Simulation summary

Ca3Si8P14 (space group #14) by r2SCAN -> magnetic moment per atom 0.00 μB per atom
MgZnNiMnTi4O12 (space group #1) by r2SCAN+U -> computed smallest direct band-gap energy Eg,dir 2.46 eV
Co3Ga2Sn2 (space group #71), double counting: fixed, bands: pbesol, kelvin: 300 by PBEsol+DMFT at 300 K with a fixed double counting, paramagnetic -> DMFT gap in the paramagnetic phase 0.0 eV, DMFT mass enhancement 1.59, coefficient of the T-linear electronic heat capacity per formula unit in DMFT 22.8 mJ/(mol K²), maximum persistent local magnetic moment along one axis in the paramagnetic state (DMFT) 0.19 μB, largest DMFT instantaneous on-site magnetic moment (z component) 1.37 μB
YFe5B2 (space group #71) by r2SCAN -> formation energy from the elements -0.22 eV atom⁻¹
Nb4AlC3 MAX phase by r2SCAN -> volume 13.0 Å³ per atom
WAl4 (space group #8) by r2SCAN -> G 84 GPa, Young's modulus (Y) 207 GPa
Nb3Mn3C (space group #227), no spin by r2SCAN -> formation energy from the elements -0.10 eV atom⁻¹
Li3Al(BO3)2 (space group #2) by r2SCAN -> volume 9.5 Å³ per atom [measured: volume = 9.58 Å³/atom (diffraction)]
K2Ag2SnSe4 (space group #13) by r2SCAN+rVV10 -> volume 27.5 Å³ per atom [measured: volume = 27.74 Å³/atom (diffraction)]
MgSn2O5 (space group #15) by r2SCAN -> G 75 GPa, Young's modulus (Y) 193 GPa
ZnCrF5 (space group #15) by DFT (HSE06) -> HSE06 generalized Kohn–Sham gap underlying the G₀W₀ calculation 4.75 eV
Li3Nb4O12 (space group P1) by r2SCAN -> formation energy from the elements -2.66 eV atom⁻¹
orthorhombic BaZn2As2 by DD-r2SCANH with spin-orbit coupling -> computed energy band gap 0.79 eV [measured: BaZn2As2 (tetragonal ThCr2Si2-type (beta), I4/mmm): band gap = 0.23 eV (ceramic, four-probe dc conductivity)]
LuMnSn2 (space group #12) by r2SCAN -> magnetic moment per atom 0.00 μB per atom
Na2TlBi (space group #59) by r2SCAN+rVV10 -> bulk modulus K 26 GPa
palladinite (PdO) by PBEsol+DMFT at 600 K -> minimum of the magnetic-ion character at the VBM and at the CBM (DMFT, 0 if gapless or if the gap is set by a wide band) 0.00 %
LiAlGeS4 (space group #82) by r2SCAN+rVV10 -> formation energy from the elements -1.00 eV atom⁻¹
BaB6 (space group #221) by r2SCAN -> volume 11.1 Å³ per atom [measured: volume = 11.11 Å³/atom (diffraction)]
K4P2O6·4H2O (space group #14) by HSE06 -> computed energy band gap 5.74 eV
Zr2NiAs (space group #11) by r2SCAN -> bulk modulus K 151 GPa
Sc2Ni2Pb (space group #65), compare: mixture by PBEsol -> volume V from the PBE functional revised for solids (PBEsol) 17.53 Å³ per atom, PBEsol formation enthalpy ΔHf at 0 K -0.510 eV atom⁻¹
Sr2CuIn3 (space group Cm) by the RPA on formation and cohesion (on r2SCAN's orbitals) (remark: from fcc In) -> RPA formation energy -0.381 eV atom⁻¹
CaNbO3 (110) surface (space group #62) by r2SCAN -> E_surf 1.37 J/m2
MnSiO3 (space group C2/c) by HSE06 -> formation energy from the elements -2.56 eV atom⁻¹ [measured: MnSiO3 (P-1): formation enthalpy = -1320.9 kJ/mol (298 K)]